DFT results

Hg3S2Se (P-4m2) by r2SCAN (remark: without LO-TO splitting) → highest zone-center phonon 261 cm-1
MgMnPt2 (Pmmm), at 3 GPa by HSE06 → computed band gap 0.00 eV
SnCaBa2Se3S (Pm) by optPBE-vdW → computed smallest direct gap 1.918 eV
L12 PdAu3 (Pm-3m) by PBEsol → volume 16.4 Å³/atom
In3Ag3TeSe5 (Cm) by PBEsol → density of states within about 0.4 eV of the Fermi level 0.359 states/eV per atom, shear modulus (Hill average) 23.16 GPa, Young's modulus (Hill average) 62.41 GPa, highest zone-centre vibration of the computed cell 162.6 cm⁻¹, energy of mixing from AgInSe2 and AgInTe2 in the R-3m structure 6.145 meV/atom, Poisson's ratio (Hill average) 0.348
MgScTi (P4/nmm), on the lattice of MgScZr by HSE06 → density of states within about 0.2 eV of the Fermi level 0.803 states/eV per atom
Pb2SnSiO8 (Cmmm) by PBEsol → formation energy -1.46 eV/atom
AlKSe2 (I4/mcm) by HSE06 → computed band gap 4.00 eV
Zn2Pt3Sr (P6/mmm) by HSE06 (remark: doubtful: it includes the strain energy of another functional's geometry) → formation energy -0.84 eV/atom
barium metaniobate (BaNb2O6) (C2/m) by r2SCAN → mean distance from Nb to its 6 nearest neighbours 2.028 Å
Hf2SnS4Se2 (Cm) by r2SCAN+D3(BJ) → formation energy -1.31 eV/atom
Rh5Mo3 (Amm2) by r2SCAN+SOC (remark: doubtful: the average over energy may be far from the value at the Fermi level itself, and can even change the other way) → density of states within about 0.2 eV of the Fermi level 0.794 states/eV per atom
ordered Sc0.75Al0.25N (Pm-3m), ε = -2.25% along [001], all other strain components zero by WC → computed smallest direct gap 0.198 eV
Ni5Sb (Cmmm) by r2SCAN+rVV10 → formation energy -0.03 eV/atom
Cd5S2Se2Te (R3m) by AM05 → volume 28.3 Å³/atom
Na2K3RbAs2 (P3m1), [11-20] axis strained uniaxially by -1% by r2SCAN → lowest optical phonon at the zone centre (negative if imaginary) 48.99 cm⁻¹
AgCuB2S4 (I-4) by PBEsol → formation energy -0.33 eV/atom
germanium monosulfide (GeS) (P3m1) by OFR2 → computed smallest direct gap 1.824 eV [lab value: GeS (Pnma): smallest direct gap = 1.6 eV (single crystal, room-temperature absorption)]
L12 MnZn3 (Pm-3m) by LDA+SOC (remark: not the ground state) → magnetic moment 0.57 μB/atom
Al3B2As5 (Imm2) by PET-OMat-S (machine-learned potential) → elastic Debye temperature 441.5 K
Sc2Se (P63mc), using the Sc2S cell parameters by r2SCAN → lowest optical phonon at the zone centre (negative if imaginary) 66.00 cm⁻¹
h-BN (P63/mmc), at 2 GPa by GFN1-xTB (tight binding) → volume 8.4 Å³/atom [lab value: BN (P63/mmc) at ambient pressure: volume = 9.04 Å³/atom (diffraction)]
ordered CaS0.5Se0.5 (R-3m) by PBEsol on HSE06 bands+SOC → hole mobility at 300 K (in the basal plane) 43.64 cm²/(V s), hole mobility at 300 K (along c) 25.21 cm²/(V s), hole mobility at 300 K (along the stress) 25.21 cm²/(V s), hole mobility at 300 K (across the stress, on average) 43.64 cm²/(V s)
SrCrGe (P4/nmm) by AM05 (remark: not the ground state) → computed band gap 0.00 eV